Computed values

diamond cubic Si (space group Fd-3m); SCAN; volume 20 Å³ per atom [observed: volume 20.02 Å³/atom (diffraction)]
orthorhombic ordered W0.75Mo0.25O3 (space group Pmm2), under uniaxial strain of +1.5% in the [001] direction; GGA-PBEsol; longest distance from Mo to its first shell of neighbours 1.891 Å; mean transverse strain -0.244 %
marcasite-type OsP2 (space group Pnnm), under uniaxial strain of -0.8% in the [010] direction; GGA-PBE; energy relative to the unstrained cell 1.530 meV/atom; uniaxial stress, positive in tension -4.068 GPa
hcp La; TPSS; calculated band gap 0.0 eV [observed: La (Fm-3m): band gap 0 eV (a metal, no gap)]
TlAlPAs (space group R3m); HSE06@PBE; calculated band gap 0.8 eV
SnGe3 (space group P3m1), +0.5% biaxial strain in the (11-20) plane; r²SCAN; strain normal to the (11-20) plane -0.238 %
triclinic Re2S4Cl5 (space group P1); rev-vdW-DF2; net magnetic moment 0.1 μB per atom
BaGe (space group Cmcm), +2% uniaxial strain along [001]; r²SCAN (remark: doubtful); mean Fermi velocity 3.120 10⁵ m/s
cubic CdAl2Se4 (space group Fd-3m); GGA-PBEsol; volume 23 Å³ per atom [observed: CdAl2Se4 (I-4): volume 25.20 Å³/atom (diffraction)]
rhombohedral Zn5Hg2S6Te (space group R3m); DFT-LDA (remark: without LO-TO splitting); highest zone-center phonon frequency 356 cm⁻¹
hexagonal InNbLaC (space group P63mc); GGA-PBE; volume 20 Å³ per atom
tetragonal Zn2GaNi (space group P4/mmm); GGA-PBE; lattice constant a 2.740 Å; lattice constant c 7.693 Å; density 7.449 g/cm³; mean distance to the nearest neighbour 2.581 Å; shortest distance from Ni to its first shell of neighbours 2.529 Å; longest distance from Ni to its first shell of neighbours 2.740 Å
orthorhombic ordered Cd0.1Zn0.9 (space group Amm2), under 5 GPa pressure; GGA-PBEsol; density of states within about 0.2 eV of the Fermi level 0.197 states/eV per atom
tetragonal Ti2CO2 (space group I-4m2), (110) in-plane biaxial strain of -2.4%; PET-OMat-S+D3(BJ) (machine-learned potential); volume 12 Å³ per atom
SrSnHf2O6 (space group P4/mmm); GGA-PBEsol; volume 14 Å³ per atom
NaSrNiO3 (space group Cmce); r²SCAN; largest spin moment on one atom 1.760 μB
tetragonal AlLiO2 (space group P41212); GGA-PBEsol; volume 10 Å³ per atom [observed: volume 10.43 Å³/atom (345 K, diffraction)]
trigonal ordered In0.5Ga0.5N (space group P3m1); GGA-PBEsol; lattice constant a 3.350 Å; lattice constant c 10.99 Å; density 6.609 g/cm³; mean distance to the nearest neighbour 2.009 Å; shortest distance from N to its first shell of neighbours 1.927 Å; longest distance from N to its first shell of neighbours 2.168 Å
monoclinic Al2Sc2GaYN6 (space group C2); GGA-PBE; volume 11 Å³ per atom
rhombohedral Ag3InO2 (space group R-3m); MACE-MPA-0 (machine-learned potential) (remark: without LO-TO splitting); highest zone-center phonon frequency 424 cm⁻¹
TaV2W3 (space group Cmmm), -1.5% uniaxial strain along [100]; DFT-LDA; lattice constant a 3.054 Å; lattice constant b 4.473 Å; lattice constant c 12.95 Å; density 15.66 g/cm³; mean distance to the nearest neighbour 2.602 Å; shortest distance from V to its first shell of neighbours 2.580 Å
LaZrNO2 (space group Pmma); r²SCAN; density 6.352 g/cm³; mean distance to the nearest neighbour 2.158 Å; lattice constant a 5.993 Å; lattice constant b 3.990 Å; lattice constant c 6.039 Å; mean distance from the Zr site to its 6 nearest neighbours 2.105 Å
rhombohedral AlBN2 (space group R32); LAK; calculated band gap 2.3 eV
hexagonal Co6CaB4 (space group P6/mmm); GGA-PBE; formation energy -0.2 eV per atom
tetragonal HfSrO3 (space group P4/mbm); CHGNet 0.3.0+D3(BJ) (machine-learned potential); volume 14 Å³ per atom
monoclinic Sn3Ga3Au2Ir2 (space group Pm); PET-MAD-S 1.6 (machine-learned potential); shear modulus (Hill average) 28.67 GPa; Young's modulus (Hill average) 78.32 GPa
monoclinic ordered Ge0.25Si0.75O2 (space group C2/m), (001) in-plane biaxial strain of -2.4%; rigid-ion Morse (force field); lowest optical phonon at the zone centre (negative if imaginary) 205.8 cm⁻¹
tetragonal Ga2NAs (space group P-4m2), strained +1.12% in shear between [100] and [001]; DFT-LDA; energy relative to the unstrained cell 0.445 meV/atom; shear stress 0.781 GPa
zinc-blende GaP (space group F-43m); revTPSS; calculated smallest direct gap 1.967 eV [observed: smallest direct gap 2.77 eV (298 K, spectroscopic ellipsometry)]
hexagonal ordered Sc0.5Al0.5Ti2N (space group P-6m2); GGA-PBEsol; formation energy -1.1 eV per atom
monoclinic PdLaKO3 (space group C2/m), (010) in-plane biaxial strain of -1.6%; GGA-PBE (remark: doubtful: the gap is so narrow that the bands may be inverted); mean electron effective mass 0.45 electron masses
trigonal In2YLaO6 (space group P3m1), under 3 GPa pressure; r²SCAN; lattice constant a 3.641 Å; lattice constant c 11.59 Å; density 6.904 g/cm³; mean distance to the nearest neighbour 2.256 Å; shortest distance from O to its first shell of neighbours 2.155 Å; longest distance from O to its first shell of neighbours 3.135 Å